First-principles data

With DFT-r2SCAN, we obtain for cubic ThFe2 [Fd-3m] (at 12 GPa) a unit cell dimension a of 7.231 Å, a crystallographic density Dx of 12.08 g/cc, a mean nearest-neighbour (NN) spacing of 2.704 Å, a minimum distance from Fe to its nearest neighbors of 2.557 Å, a first-shell Fe bond distance (max.) of 2.557 Å and a relative volume variation of -9.629 %.
Calculations on cubic antimony (Sb) [Im-3m] with DFT-PBE (remark: doubtful: it includes the strain energy of another functional's geometry) yield an energy per atom referenced to the R-3m structure of 236.2 meV/atom.
With DFT-PBE, we obtain for trigonal tin dioxide (SnO2) [P3221] an elastic stiffness c33 of 43.88 GPa, an elastic stiffness c44 of 6.01 GPa, a Poisson's ratio νH in the Hill approximation of 0.368, a vL (polycrystal) of 2.229 km/s, a transverse elastic wave velocity in the polycrystal of 1.020 km/s and a Debye temperature (elastic) of 130.7 K. As measured, SnO2 (P42/mnm) has a Poisson's ratio of 0.29 (single crystal, Voigt-Reuss-Hill average of ultrasonic elastic constants) and a Debye temperature of 570 K. As measured, SnO2 (rutile, P42/mnm) has a longitudinal speed of sound of 7.062 km/s (298 K, Hill average from single-crystal constants, ultrasonic pulse) and a transverse speed of sound of 3.818 km/s (298 K, Hill average from single-crystal constants, ultrasonic pulse).
Calculations on HfZrO4 [Cmmm] (+3% biaxial strain in the (001) plane) with DFT-PBEsol (remark: without LO-TO splitting) yield an ω_max(Γ) of 731 1/cm.
With DFT-PBE, we obtain for orthorhombic Sn2SiC [Pmm2] a calculated E_gap of 0.00 eV.
Calculations on antipolar orthorhombic zirconia (on the lattice of TiO2) with DFT-r2SCAN yield a calculated minimum direct band gap of 3.984 eV. When unstrained ZrO2 (monoclinic, P21/c) is measured, the smallest direct gap is 5.3 eV (electron energy loss spectroscopy).
With GFN1-xTB (tight binding), we obtain for B4N3P [Pmm2] a wavenumber of the lowest-lying optical phonon at the Brillouin zone centre (negative if imaginary) of 311.9 1/cm.
With PET-OMAD-S (machine-learned potential), we obtain for NaMoSO [R3m] (-1% biaxial strain in the (0001) plane) a volume of 13.2 Å^3/atom.
With DFT-PBEsol, we obtain for rhombohedral Li2TaNbO6 [R3] (+2% uniaxial strain along [0001], other dimensions held) a hole effective mass (harmonic mean over directions) of 1.849 m₀, an E_strained − E_unstrained of 2.903 meV/atom and an applied uniaxial stress (σ > 0 for tension) of 4.935 GPa.
With DFT-r2SCAN, we obtain for tetragonal silver indium selenide (AgInSe2) [I4/mcm] an E_form of -0.34 eV/atom. Experimentally, AgInSe2 (I-42d) has a formation enthalpy of -241.8 kJ/mol.
With SevenNet-0 (machine-learned potential), we obtain for tetragonal Sr2RuSnO6 [P4/mmm] an E_form of -1.98 eV/atom.
Calculations on rhombohedral ferric oxide (Fe2O3) [R-3c] (-1% uniaxial strain along [0001]) with rigid-ion Morse (force field) yield a volume of 9.5 Å^3/atom. When unstrained Fe2O3 (R-3c) is measured, the volume is 10.06 Å³/atom (diffraction).
With PET-OMat-S (machine-learned potential), we obtain for fluorite-type lanthanum dihydride [Fm-3m] a volume of 15.1 Å^3/atom. In experiments on it, the volume is 15.00 Å³/atom (diffraction).
Calculations on monoclinic InAgO [C2/m] with DFT-PBE yield a DOS near EF (about ±0.4 eV) of 0.105 states/eV per atom.
With PBE+D3(BJ), we obtain for Bi4P3Cl3 [C2/m] (-1.5% biaxial strain in the (001) plane) a unit cell dimension a of 19.05 Å, a unit cell dimension b of 3.512 Å, a cell parameter along the c axis of 7.441 Å, a crystallographic density Dx of 6.967 g/cc, a mean nearest-neighbour (NN) spacing of 2.751 Å and a minimum distance from P to its nearest neighbors of 2.303 Å.
Calculations on hexagonal KGeAsCl2 [P-6m2] (at 1.5 GPa) with DFT-PBE yield a unit cell dimension a of 4.361 Å, a cell parameter along the c axis of 8.679 Å, a crystallographic density Dx of 2.992 g/cc and a mean nearest-neighbour (NN) spacing of 2.650 Å.
With WC, we obtain for FeB-type titanium monosilicide [Pnma] a DOS near EF (about ±0.2 eV) of 0.313 states/eV per atom.
Calculations on wurtzite GaN [P63mc] (+3.6% shear strain between [0001] and [11-20]) with DFT-PBE yield an E_strained − E_unstrained of 4.246 meV/atom and a shear stress component of 3.211 GPa.
With DFT-PBEsol, we obtain for rhombohedral scandium aluminate (ScAlO3) [R3c] (at 6 GPa) a volume of 9.5 Å^3/atom. In experiments on ScAlO3 (Pnma) at ambient pressure, the volume is 9.30 Å³/atom (293 K, diffraction).
Calculations on 14H-silicon carbide [P3m1] (+1% biaxial strain in the (0001) plane) with PET-OMat-S (machine-learned potential) yield a volume of 10.7 Å^3/atom. Experiment gives unstrained SiC (P3m1) a volume of 10.35 Å³/atom (diffraction).
With CHGNet 0.3.0 (machine-learned potential), we obtain for rhombohedral double perovskite Ba2BiTaO6 (+1.5% biaxial strain in the (10-10) plane) a volume of 16.4 Å^3/atom.
Calculations on monoclinic In4P3As [Cm] with GFN1-xTB (tight binding) (remark: without LO-TO splitting) yield an ω_max(Γ) of 342 1/cm.
Calculations on BiAsTe2 [P3m1] with r2SCAN+rVV10 yield a volume of 30.5 Å^3/atom.
Calculations on Zr6FeTe2 [P-62m] (+3% biaxial strain in the (0001) plane) with MS2 yield a calculated E_gap of 0.00 eV.